Calculated properties

Crystal, Symmetry, System, Functional, Remark, Result, measured
Mn2Fe2N, #65, uniaxial strain ∥ [001]: -2.25%, PBEsol, -, "density of states within about 0.2 eV of the Fermi level 1.248 states/eV per atom; spin polarisation near the Fermi level 3.98 %; largest spin moment on one atom 1.732 μB; energy relative to the unstrained cell 3.346 meV/atom; uniaxial stress, positive in tension -4.603 GPa", -
HfVSiGe, #25, "+3.6% (001) biaxial strain, out-of-plane dimension fixed", PBE, -, "density of states within about 0.2 eV of the Fermi level 0.599 states/eV per atom; energy relative to the unstrained cell 38.28 meV/atom; mean in-plane stress, positive in tension 9.683 GPa", -
PtPdSi, F-43m, +3% biaxial strain in the (001) plane, PBEsol, -, "density of states within about 0.2 eV of the Fermi level 0.397 states/eV per atom; mean Fermi velocity 7.610 10⁵ m/s; mean in-plane stress, positive in tension 7.752 GPa", -
PdSb, #216, -, PBE, -, density of states within about 0.2 eV of the Fermi level 0.757 states/eV per atom; mean Fermi velocity 7.770 10⁵ m/s; energy relative to the P63/mmc structure 383.2 meV/atom, -
CuSn2ZnO4, Imm2, at 3 GPa, rev-vdW-DF2, -, density of states within about 0.2 eV of the Fermi level 0.272 states/eV per atom; spin polarisation near the Fermi level 13.82 %; largest spin moment on one atom 0.323 μB, -
La2PtAuAl6, #8, -, PBE, doubtful, density of states within about 0.2 eV of the Fermi level 0.376 states/eV per atom, -
Cd2AuAg, Fm-3m, -, r2SCAN, -, density of states within about 0.2 eV of the Fermi level 0.241 states/eV per atom; mean Fermi velocity 15.02 10⁵ m/s, -
Ag2Al3, P-3m1, -1.5% uniaxial strain along [0001], PBE, -, "density of states within about 0.2 eV of the Fermi level 0.353 states/eV per atom; energy relative to the unstrained cell 1.470 meV/atom; uniaxial stress, positive in tension -1.919 GPa", -
rock-salt LaS, -, -, r2SCAN, -, density of states within about 0.2 eV of the Fermi level 0.551 states/eV per atom; mean Fermi velocity 7.278 10⁵ m/s; shear modulus (Hill average) 42.49 GPa; Young's modulus (Hill average) 109.2 GPa; elastic constant C11 201.3 GPa; elastic constant C12 26.16 GPa, -
Ba2TiRuO6, #25, strained +1.5% in shear between [010] and [100], PBEsol, -, density of states within about 0.2 eV of the Fermi level 0.393 states/eV per atom; spin polarisation near the Fermi level 9.35 %; largest spin moment on one atom 0.195 μB; energy relative to the unstrained cell 0.987 meV/atom; shear stress 1.667 GPa, -
Hf4PtSi3, Pm, -, LDA, -, density of states within about 0.2 eV of the Fermi level 0.589 states/eV per atom, -
AlVAs2Br2, I-4m2, +1% biaxial strain in the (001) plane, PBE, doubtful, density of states within about 0.2 eV of the Fermi level 0.995 states/eV per atom, -
TaVSiGe, Pmm2, -, BLYP, -, density of states within about 0.2 eV of the Fermi level 0.549 states/eV per atom, -
PtCo2NiB2, #8, at the lattice parameters of MnCo2NiB2, BLYP, -, density of states within about 0.2 eV of the Fermi level 0.694 states/eV per atom; spin polarisation near the Fermi level 4.58 %; largest spin moment on one atom 0.511 μB, -
TaNbN2, #141, -, r2SCAN, -, density of states within about 0.2 eV of the Fermi level 0.409 states/eV per atom, -
rock-salt LaP, #225, -, PBEsol, doubtful, density of states within about 0.2 eV of the Fermi level 0.119 states/eV per atom, -
InMnO3, #194, biaxially strained by -1.6% in the (0001) plane, PBE+U, not the ground state, "density of states within about 0.2 eV of the Fermi level 0.085 states/eV per atom; spin polarisation near the Fermi level 100 %; largest spin moment on one atom 3.489 μB; energy relative to the unstrained cell 5.543 meV/atom; mean in-plane stress, positive in tension -4.609 GPa", "InMnO3 (P63cm): ordered moment 3.25 μB (for Mn, at 1.5 K, by neutron diffraction, on a powder)"
IrV3O6, #160, -, PBE, -, density of states within about 0.2 eV of the Fermi level 0.628 states/eV per atom, -
Pt2LaZn, #123, -, vdW-DF, -, density of states within about 0.2 eV of the Fermi level 0.402 states/eV per atom; mean Fermi velocity 6.390 10⁵ m/s, -
RhPt, #123, biaxially strained by -1.6% in the (110) plane, optB88-vdW, -, "density of states within about 0.2 eV of the Fermi level 1.831 states/eV per atom; energy relative to the unstrained cell 7.064 meV/atom; mean in-plane stress, positive in tension -5.558 GPa", -
V2S5, I4/mmm, -, PBE, -, density of states within about 0.2 eV of the Fermi level 0.672 states/eV per atom, -
SiSbI, #156, -, LDA, -, density of states within about 0.2 eV of the Fermi level 0.456 states/eV per atom; mean Fermi velocity 6.087 10⁵ m/s, -
CrTaO2S2, #65, -, LDA, -, density of states within about 0.2 eV of the Fermi level 0.403 states/eV per atom; spin polarisation near the Fermi level 54.44 %; largest spin moment on one atom 2.598 μB, -
InGaPSb, #156, "+2% (0001) biaxial strain, out-of-plane dimension fixed", r2SCAN+D3(BJ), -, density of states within about 0.2 eV of the Fermi level 0.129 states/eV per atom, -
PtCuSn2, P-3m1, "+2% biaxial strain in the (0001) plane, other dimensions held", LDA, -, "density of states within about 0.2 eV of the Fermi level 0.379 states/eV per atom; mean Fermi velocity 9.129 10⁵ m/s; energy relative to the unstrained cell 11.00 meV/atom; mean in-plane stress, positive in tension 4.666 GPa", -
K3In3Bi2, #187, at the lattice parameters of K3Ag3Bi2, r2SCAN, -, density of states within about 0.2 eV of the Fermi level 0.465 states/eV per atom, -
Bi2CuO4, #139, -, PBE, doubtful, density of states within about 0.2 eV of the Fermi level 0.197 states/eV per atom, -
CoNiGe2, #31, strained +2.25% in shear between [001] and [010], PBEsol, -, density of states within about 0.2 eV of the Fermi level 0.372 states/eV per atom; energy relative to the unstrained cell 2.608 meV/atom; shear stress 2.879 GPa, -
TaMoP2Cl2, #187, -, r2SCAN+rVV10, -, density of states within about 0.2 eV of the Fermi level 0.627 states/eV per atom, -
AgAlTe2, #164, "+3% (0001) biaxial strain, out-of-plane dimension fixed", PW91, doubtful, density of states within about 0.2 eV of the Fermi level 0.159 states/eV per atom, -
Sr2Ti2As2OF2, I4/mmm, -, BLYP, -, density of states within about 0.2 eV of the Fermi level 0.454 states/eV per atom, -
ThCu2Ge2, #139, at the lattice parameters of ThPt2Ge2, PBEsol, -, density of states within about 0.2 eV of the Fermi level 0.332 states/eV per atom, -